PBEsol predicts that an isolated sheet of HfZrVSe₆ (remark: doubtful: it includes the strain energy of another functional's geometry) has an enthalpy of mixing from the two-dimensional end members Hf₂VSe₆ and Zr₂VSe₆ of the same structure type of -0.047 meV atom⁻¹.

MACE-MPA-0 (machine-learned potential) predicts that the (101) surface of TiNiSi₄ (P4/mmm) (9.5 Å thick) has a surface energy σ of 1.29 J/m^2.

HSE06@PBE gives the (001) surface of CsAgCl₂ (Cmcm) (11.6 Å thick) an ionization potential (IP) of 6.66 eV.

PBE+D4 predicts that the (10-11) surface of BaCd2P2 (P-3m1) (10.3 Å film) has an electron affinity of 2.67 eV.

rev-vdW-DF2 predicts that GeSn₂S₃Se₃ (Cm) has a volume per atom of 23.5 Å³/atom.

PBE predicts that the (110) surface of CsCl-type CoTi (4.2 Å thick) (remark: doubtful) has a net magnetization of 0.00 μ_B/atom.

PBEsol gives a (0001) thin film of Ti₃In (≈7 Å thick, In → Sn substitution at the outermost In sites) an electronic DOS in a window of about ±0.2 eV centered on the Fermi energy of 1.334 states/eV per atom, a spin polarisation near the Fermi level of -4.86 % and a maximum site-projected spin moment of 0.701 Bohr magnetons.

PBE predicts that a substitutional Cu impurity at the Fe site in C15 HfFe₂ (Fd3̄m) (substituted fraction x = 1/16) has an a-axis lattice constant of 6.989 Å, a mean distance between the dopant and its 6 nearest neighbours of 2.506 Å and a volumetric strain based on volume per atom of -0.140 %.

PBE predicts that the (100) surface of PdNiGe₂ (Pmn2₁) (3.5 Å thick) has a workfunction of 4.80 eV.

PBEsol gives In₄Al₃GaP₈ (P3m1) a volumetric mass density of 3.918 g/cm3, a mean nearest-neighbour distance of 2.413 Å, an a-axis lattice constant of 8.002 Å, a unit-cell edge length c of 6.555 Å, a mean interatomic distance between gallium and its 4 nearest neighbouring atoms of 2.374 Å and a mean interatomic distance between aluminum and its 4 nearest neighbouring atoms of 2.396 Å.

LDA gives a substitutional Sn impurity at the Si site in orthorhombic silicon disulfide (Ibam) (substituted fraction x = 1/16) (remark: doubtful: it includes the strain energy of another functional's geometry) an energy of substitution of 1.56 eV.

PBEsol gives FeCoNi₂ (P4mm) a volume per atom of 10.6 Å³/atom.

HSE06 gives the (100) surface of ordered PbSe₀.₂Te₀.₈ (C2/m) (19.8 Å thick) an electron affinity of 3.93 eV.

Tersoff (force field) predicts that Si₇C (P4̄3m) has a volume per atom of 16.9 Å³/atom.

HSE06 gives a sheet of Al2TeSe (R3m) (4 layers) (remark: doubtful: the run may have ended in a false, metastable or unconverged electronic or spin state) a theoretical bandgap energy of 1.54 eV.

PBE predicts that HInO2 (Pmn21) has a volume per atom of 10.4 Å³/atom. As measured, it has a volume of 9.80 Å³/atom (diffraction).

PET-OMat-S (machine-learned potential) predicts that the (100) surface of TiCd (P4/nmm) (5.7 Å thick) has a surface energy σ of 1.16 J/m^2.

PBE predicts that the (001) surface of PtCu₄ (Immm) (13.0 Å thick) has an electronic DOS in a window of about ±0.2 eV centered on the Fermi energy of 0.380 states/eV per atom.

r2SCAN predicts that the (110) surface of V3GeN (Cmcm) (11.5 Å film) has a workfunction of 3.89 eV.

MACE-MPA-0 (machine-learned potential) gives a substitutional Ga impurity at the Si site in GeSi₂O₆ (C2) (substituted fraction x = 1/8) an energy of substitution of 4.51 eV.

PBEsol gives MgCd₂Hg₃S₆ (Cm) a polycrystalline longitudinal sound velocity of 3.743 km s⁻¹, a transverse wave speed c_T in a polycrystalline solid of 1.682 km s⁻¹ and a Θ_D (elastic) of 194.1 K.

PBE+D3(BJ) gives a substitutional P impurity at the S site (site 2 of 2) in In₃GaSe₂S₂ (P3m1) (substituted fraction x = 1/8) (remark: doubtful: the moment doesn't fit the electron count, so bands are partly filled on this k-mesh) a M_tot per cell of 0.555 Bohr magnetons and a maximum site-projected spin moment of 0.070 Bohr magnetons.

PET-OMat-S (machine-learned potential) gives the (100) surface of CoNiGeSi (P2₁) (4.5 Å thick) a surface energy σ of 0.94 J/m^2.

PBE gives La₂BiAlO₆ (R3̄) a bulk modulus K of 119 GPa.

PBE+D3(BJ) gives the (110) surface of rock salt lithium chloride (3.6 Å thick) (remark: doubtful: it includes the strain energy of another functional's geometry) a surface energy σ of 0.41 J/m^2.

PET-OMat-S (machine-learned potential) gives Fe5Co2Ni3 (P2/m) (remark: without LO-TO splitting) a top zone-centre optical mode of 289 1/cm.

MACE-MPA-0 (machine-learned potential) gives a neutral Sn-on-Ag antisite in Heusler LiAg2Sn (Fm-3m) (32-atom cell, from the pure elements) a ΔE_f of 0.76 eV.

PBEsol gives Sr₄ZrSn₃O₁₂ (P4/m) (remark: doubtful) a reciprocal of the direction-averaged inverse hole effective mass of 2.268 m0.

PET-OMat-S (machine-learned potential) gives the (001) surface of orthorhombic dicobalt phosphide (6.5 Å thick) a surface energy σ of 1.82 J/m^2.

PBEsol predicts that the (100) surface of TiTaGe₂Si₂ (C2) (8.5 Å thick) has an electronic DOS in a window of about ±0.2 eV centered on the Fermi energy of 0.620 states/eV per atom.

MACE-MPA-0 (machine-learned potential) gives a neutral H interstitial in YSc4N5 (R-3m) (30-atom cell, from the pure elements) a ΔE_f of 0.34 eV.

PBE predicts that ordered Hf₀.₅Zr₀.₅N (P6̄m2) has an electronic DOS in a window of about ±0.2 eV centered on the Fermi energy of 0.259 states/eV per atom.